Simulation summary

Formula	Symmetry	System	Functional	Remark	Result	observed
LaHSe	P63/mmc, No. 194	-	HSEsol	-	formation energy -1.77 eV/atom	-
NdAl3C3	P-6m2, No. 187	-	r2SCAN+rVV10	4f moments left out	magnetic moment 0.00 μB/atom	-
PrFe2P2	I4/mmm, No. 139	-	r2SCAN	-	shear modulus 56.1 GPa; Young's modulus 141 GPa	-
LiCuIn2Se4	I-4, No. 82	-	HSE06	-	calculated least direct gap 1.57 eV	LiCuIn2Se4 (alloy, I-42d): band gap 1.5 eV
LiCu2VSe4	Pma2, No. 28	-	r2SCAN+rVV10	-	magnetic moment 0.00 μB/atom	-
Ca2Ir3Pt6B6	P6/mmm, No. 191	-	r2SCAN	-	volume 14.4 Å³/atom	-
CsRb3Br6	I4mm	-	r2SCAN+rVV10	-	density 3.45 g/cm³; energy above competing phases 36 meV/atom; cohesive energy 2.81 eV/atom	-
EuInN	P4/nmm, No. 129	-	r2SCAN	-	volume 19.2 Å³/atom	-
Li2Mn3N3	Pmmn, No. 59	-	r2SCAN	-	density 3.98 g/cm³; energy above competing phases 132 meV/atom; cohesive energy 3.89 eV/atom; states at Fermi level 0.28 per eV per atom	-
BaCa2Bi2	P-3m1	-	HSE06	-	calculated band gap 1.61 eV	-
Mn6Ge11O28	P-1, No. 2	-	r2SCAN+U	the magnetic order is undecided	magnetic moment 0.22 μB/atom	-
BaSb	P-62m, No. 189	-	r2SCAN+rVV10	-	density 5.02 g/cm³; energy above competing phases 2 meV/atom; cohesive energy 3.73 eV/atom	-
Ru4Pt4Sb	Cmmm	compare: mixture	PBEsol against the same mixture	-	energy in PBEsol above the mixture of its competing phases 45 meV per atom	-
AcBiO3	P4/nmm, No. 129	-	r2SCAN+rVV10	-	bulk modulus 67 GPa	-
Cs2SnP2	Ibam	-	PBE	-	formation energy -0.40 eV/atom	-
MoNiAs2	P21/m, No. 11	-	r2SCAN	-	mismatch between the filled Ni d states and palladium's 0.39 eV	-
Cu2ZnSnSeS3	P1, No. 1	-	HSE06	-	formation energy -0.57 eV/atom	-
NbTe2	P-3m1, No. 164	-	r2SCAN+D4	-	volume 28.2 Å³/atom	NbTe2 (C2/m): volume 26.20 Å³/atom (diffraction)
BaSi3	P63/mmc, No. 194	-	r2SCAN	-	formation energy -0.23 eV/atom	-
BaMn2O4	P21/m, No. 11	-	r2SCAN+U+rVV10	-	volume 13.8 Å³/atom	-
Li2GaAlO4	Pmn21, No. 31	start: r²SCAN	GW (G0W0@r2SCAN)	-	calculated band gap 7.04 eV	-
P3N3Br6	R3m, No. 160	-	r2SCAN+D4	-	density 2.87 g/cm³; energy above competing phases 34 meV/atom	P3N3Br6 (Pnma): density 3.18 g/cm³ (single crystal, X-ray)
Ba3Si2B6O16	P-1	-	r2SCAN	-	density 4.22 g/cm³; cohesive energy 6.60 eV/atom	-
TlSe-type TlInSe2	-	-	HSE06	-	magnetic moment 0.00 μB/atom	-
Co2GaGe2	P3m1, No. 156	-	r2SCAN	-	density 8.28 g/cm³; cohesive energy 4.09 eV/atom; states at Fermi level 0.348 per eV per atom	-
LaPt3B	P4mm	-	PBE	-	formation energy -0.89 eV/atom	-
Ti5Ga3	P63/mcm, No. 193	-	r2SCAN	-	magnetic moment 0.22 μB/atom	-
Rh2IrPt	P3m1	-	r2SCAN	-	volume 14.2 Å³/atom	-
RbKAu2Te2	P-3m1	-	HSE06 with spin-orbit coupling	-	narrowing of HSE06's band gap by spin-orbit coupling 0.00 eV	-
CaFe11O16	P-4m2, No. 115	-	HSE06	-	largest atomic moment 3.97 μB; magnetisation 0.83 T	-
NbICl3	Imm2, No. 44	-	G0W0@r2SCAN	-	calculated excess of the least direct gap over the band gap by G0W0, before the exciton 0.00 eV	-
UPtGa	P-62m, No. 189	-	r2SCAN	-	largest atomic moment 2.24 μB; magnetisation 0.00 T; size of the spin polarisation at Fermi level 0.0 %; lead of parallel spins over the best other order -33 meV per magnetic atom	saturation moment per atom 0.4 μB (Fe2P type, polycrystal, 4.2 K, spontaneous moment)